Computed values

LiNbO3-type LiO3Ta / RS-DDH / theoretical max. energy gap near EF: 5.580 eV / theoretical HOMO-LUMO gap: 5.580 eV; vs measured: band gap = 4.8 eV (powder, UV-vis diffuse reflectance)
monoclinic MgNb2O8Ti in C2, monoclinic / PBE0 / theoretical max. energy gap near EF: 4.945 eV / theoretical HOMO-LUMO gap: 4.945 eV
MgCd5Te6 in P-4m2, neutral Cd vacancy (site 2 of 3), 24-atom cell / DD-r2SCANH (remark: doubtful: the moment doesn't fit the electron count, so bands are partly filled on this k-mesh) / theoretical max. energy gap near EF: 1.432 eV / theoretical HOMO-LUMO gap: 0.000 eV / net spin magnetisation per cell: 1.25 μB / largest local magnetic moment (spin contribution): 0.234 μB
tetragonal Cu2O8Sr5 in I4/mmm, tetragonal, Ca substitutional on Sr (Ca_{Sr}) (site 2 of 2), 1-in-15 replacement / rev-vdW-DF2 / theoretical max. energy gap near EF: 0.454 eV / theoretical HOMO-LUMO gap: 0.454 eV
orthorhombic BaCa2MgSe4 in Cmcm, orthorhombic / B1WC / theoretical max. energy gap near EF: 2.813 eV / theoretical HOMO-LUMO gap: 2.813 eV
GeAl2O4 in Ama2, neutral Al-on-Ge antisite, 42-atom cell / DFT-HSE06 / theoretical max. energy gap near EF: 2.561 eV / theoretical HOMO-LUMO gap: 2.561 eV / net spin magnetisation per cell: 1 μB / largest local magnetic moment (spin contribution): 0.117 μB
orthorhombic BaCaCdSb2 in Cmc21, orthorhombic, Hg substitutional on Cd (Hg_{Cd}), 1-in-6 replacement / DFT-HSE06 / theoretical max. energy gap near EF: 0.782 eV / theoretical HOMO-LUMO gap: 0.782 eV
orthorhombic Al4CO4 in Cmc21, orthorhombic / HSE12 / theoretical max. energy gap near EF: 5.594 eV / theoretical HOMO-LUMO gap: 5.594 eV
Ge3N4 in P31c, Co substituting for Ge (site 1 of 2), 1 in 12 / DFT-PBEsol / theoretical max. energy gap near EF: 0.509 eV / theoretical HOMO-LUMO gap: 0.064 eV
orthorhombic AlAs3BGa in Imm2, orthorhombic, neutral Ga monovacancy (V_{Ga}), 54-atom supercell / DFT-HSE06 / theoretical max. energy gap near EF: 0.873 eV / theoretical HOMO-LUMO gap: 0.000 eV
chalcopyrite As2GeMg, In substitutional on Ge (In_{Ge}), 1-in-8 replacement / DFT-r2SCAN / theoretical max. energy gap near EF: 1.145 eV / theoretical HOMO-LUMO gap: 0.000 eV
monoclinic Cl4F2K2Ru in C2/m, monoclinic, neutral native Ru interstitial (Ru_{i}), 36-atom supercell / LC-ωPBE (remark: doubtful) / theoretical max. energy gap near EF: 5.423 eV
rhombohedral Br6CsIn2La in R3, rhombohedral, neutral La on the In site (La_{In}) (site 1 of 2), 40-atom supercell / GW (G0W0@r2SCAN) / theoretical max. energy gap near EF: 3.447 eV / theoretical HOMO-LUMO gap: 1.429 eV
rhombohedral Br6K2SnSr in R3, rhombohedral, Te substitutional on Br (Te_{Br}) (site 2 of 2), doped with 16.7% tellurium / DFT-PBEsol (remark: doubtful) / theoretical max. energy gap near EF: 0.290 eV
cubic As3Ir in Im-3, cubic, Sb substitutional on As (Sb_{As}), 1-in-24 replacement / DFT-HSE06 / theoretical max. energy gap near EF: 0.751 eV / theoretical HOMO-LUMO gap: 0.751 eV
cubic BeTe in F-43m, cubic / r2SCAN+D3(BJ) / theoretical max. energy gap near EF: 2.329 eV / theoretical HOMO-LUMO gap: 2.329 eV; vs measured: band gap = 2.8 eV (zinc blende, 300 K, indirect, optical reflection)